barium gold arsenide (BaAu8As) (Immm) by r2SCAN -> energy of formation -0.26 eV per atom
cerium vanadium oxide (CeVO4) (P3121) by r2SCAN -> volume 17.3 Å³ per atom [experiment: CeVO4 (I41/amd): volume 14.62 Å³/atom (diffraction)]
TlNbO3 (R-3) by PBEsol -> net moment 0.00 μB per atom
mercury tin selenide (Hg2SnSe4) (Pc) by r²SCAN+rVV10 -> shear modulus 15 GPa, Young's modulus 39.1 GPa
Np2Ru2Sn (P4/mbm) by PBE -> largest atomic moment 2.94 μB, magnetisation 0.66 T, size of the spin polarisation at Fermi level 75 %, lead of parallel spins over the best other order 15 meV per magnetic atom
V6RhGa (Pm-3), no spin by PBE -> energy of formation -0.27 eV per atom
sodium calcium tantalum oxide (Na2Ca3Ta2O9) (R32) by HSE06 -> calculated band gap 5.23 eV
CaCu3Mn3RuO12 (R-3) by r2SCAN -> energy of formation -1.67 eV per atom
Heusler Ru2ZrSn by HSE06 -> calculated band gap 0.48 eV
chromium thorium sulfide (CrThS3) (Pnma), element: Cr by r²SCAN+U+V -> mean U by linear response in r2SCAN 6.44 eV, mean V to the ligands by linear response in r2SCAN 0.46 eV
TcRhGeAs (P21/m) by PBEsol -> calculated band gap 0.00 eV
potassium telluride (K2Te7) (R-3) by r²SCAN+rVV10 -> volume 34.9 Å³ per atom
cesium cobalt vanadium fluoride (CsCoVF6) (Imma) by r²SCAN+U -> calculated least direct gap 1.67 eV
cesium potassium arsenide (Cs2KAs) (F-43m) by r2SCAN -> density 3.98 g/cm³, cohesive energy 1.68 eV/atom
rubidium chromium fluoride (RbCrF3) (Cmcm) by r²SCAN+U -> volume 17.1 Å³ per atom
scandium aluminum oxide (ScAl3O6) (R3) by r2SCAN -> calculated least direct gap 5.87 eV